Computed values

According to PET-OMat-S (machine-learned potential), MoZrV2Si4 (Pmm2) has a B0 of 149 GPa.
At the GGA-PBE level, aluminium nitride (Fm-3m) shows a mean atomic volume of 9 A^3/atom. In experiments on AlN (P63mc), the volume is 10.43 Å³/atom (diffraction).
According to GGA-PBEsol, GeSc2Se2Te2 (Imm2) has a mass density of 5.370 g/cm3, an average nearest-neighbor distance ⟨dNN⟩ of 2.697 Å, a unit-cell edge length a of 5.605 Å, a b-axis length of 5.700 Å, a length of lattice vector c of 11.14 Å and an avg. 1NN shell distance (Sc site) of 2.785 Å.
According to optB86b-vdW, L12 scandium trialuminide has an electronic density of states near the Fermi level (within about 0.2 eV) of 0.316 states/eV per atom, a modulus of rigidity (Hill average) of 69.86 GPa, a modulus of elasticity (Hill average) of 165.8 GPa, a stiffness matrix element C11 of 179.6 GPa, a stiffness matrix element C12 of 42.60 GPa and a stiffness matrix element C44 of 70.77 GPa. In experiments on it, the shear modulus is 68 GPa (L1_2, 298 K) and the Young's modulus is 166 GPa (295 K).
At the SevenNet-l3i5 (machine-learned potential) level, CoNi2B3 (Amm2) (remark: without LO-TO splitting) shows a highest phonon wavenumber at q = 0 (without LO–TO splitting) of 773 cm-1.
At the vdW-DF-cx level, h-BN (P63/mmc) (+2% uniaxial strain along [1-100], other dimensions held) (remark: without LO-TO splitting) shows a highest phonon wavenumber at q = 0 (without LO–TO splitting) of 1332 cm-1. In experiments on unstrained BN (hexagonal, AA' stacking, P63/mmc), the highest zone-centre phonon is 1366 cm⁻¹ (Raman spectroscopy).
At the HSE level, ordered In0.5Ga0.5P (Pmn2_1) (Pm order with 50% unlike pairs) (remark: doubtful: it includes the strain energy of another functional's geometry) shows an energy relative to the ordered P3m1 structure of -13.22 meV atom⁻¹.
According to DFT-LDA, YScGa2O6 (R3) (remark: doubtful: it includes the strain energy of another functional's geometry) has an E_f of -2.9 eV atom⁻¹.
According to GGA-PBEsol, ordered In0.75Ga0.25P (Amm2) (Amm2 order) has a calculated band gap of 0.5 eV. In experiments on In0.75Ga0.25P (P63mc), the band gap is 1.6 eV (nanostructure, 10 K, photoluminescence assigned to band-to-band emission).
At the GGA-PBE level, ordered CuSn0.5Si0.25Ge0.25O3 (R3) shows a net magnetic moment μ of 0.2 μB per atom.
According to PBE+D3(BJ), WMo2ReS8 (P3m1) has a unit-cell edge length a of 3.147 Å, a length of lattice vector c of 24.02 Å, a mass density of 6.597 g/cm3, an average nearest-neighbor distance ⟨dNN⟩ of 2.400 Å, a d_min(S–first shell) of 2.393 Å and a distance from sulfur to the furthest atom in its first coordination sphere of 2.407 Å.
At the SCAN level, platinum (Fm-3m) shows a mean atomic volume of 15 A^3/atom. Measurements on it find a volume of 15.08 Å³/atom (diffraction).
At the PBE+D3(BJ) level, Mo3NbS8 (P-6m2) shows a mass density of 5.023 g/cm3, an average nearest-neighbor distance ⟨dNN⟩ of 2.415 Å, a unit-cell edge length a of 3.186 Å, a length of lattice vector c of 23.97 Å and an average distance from the Nb site to its 6 nearest neighbors of 2.441 Å.
According to r²SCAN, CeOS (F-43m) (remark: doubtful: it includes the strain energy of another functional's geometry) has an E_f of -2.4 eV atom⁻¹.
According to revTPSS, VCo2 (P-3m1) has a net magnetic moment μ of 0.6 μB per atom.
At the r²SCAN level, TaSi7C8 (R3m) shows a mean atomic volume of 11 A^3/atom.
According to PET-MAD-S 1.6 (machine-learned potential), cubic GeTe (Fm-3m) has a modulus of rigidity (Hill average) of 37.46 GPa, a modulus of elasticity (Hill average) of 89.64 GPa, a stiffness matrix element C11 of 147.1 GPa, a stiffness matrix element C12 of 0.29 GPa, a stiffness matrix element C44 of 23.03 GPa and a VRH Poisson's ratio of 0.197. In the lab, GeTe (R3m) shows a shear modulus of 20 GPa (resonant ultrasound spectroscopy at room temperature) and a Poisson's ratio of 0.27 (resonant ultrasound spectroscopy at room temperature). In the lab, GeTe (rhombohedral, R3m) shows a Young's modulus of 58.5 GPa (ceramic, 300 K, derived from ultrasonic sound velocities).
According to GGA-PBE, NbVO5 (Cc) (+4.5% uniaxial strain along [001]) has a distance from niobium to the furthest atom in its first coordination sphere of 2.320 Å and a mean transverse strain ε_trans of -0.866 %.
At the GGA-PBE level, TiRuFe2O6 (R3) shows a net magnetic moment μ of 0.0 μB per atom.
At the optB88-vdW level, ZrPtS4 (C2/m) (+1.6% uniaxial strain along [001], other dimensions held) shows a harmonic average of the effective mass of holes over crystal directions of 0.816 m_0.
According to GGA-PBE, CuBaF3 (Pm-3m) has an E_f of -2.5 eV atom⁻¹.
At the PBE+D3(BJ) level, ordered AlSe0.75S0.25 (P3m1) (+1.6% biaxial strain in the (0001) plane) shows a calculated direct band gap of 1.850 eV.
According to DFT-LDA, PbSi2C2Sn (P3m1) (remark: doubtful: it includes the strain energy of another functional's geometry) has an E_f of 0.5 eV atom⁻¹.
According to PET-OMAD-S (machine-learned potential), high quartz (silicon(IV) oxide) (+1% uniaxial strain along [11-20]) has a mean atomic volume of 14 A^3/atom. Experiment gives unstrained SiO2 (P6222) a volume of 13.23 Å³/atom (diffraction).